orthorhombic YbCl2 in #61 was studied in LDA, where its unit-cell parameter a equals 6.438 Å, its lattice parameter b equals 12.496 Å and its lattice parameter c equals 6.716 Å. Experiment gives it a = 6.7, b = 13.18, c = 6.96 Å (diffraction, on the paper's own axes).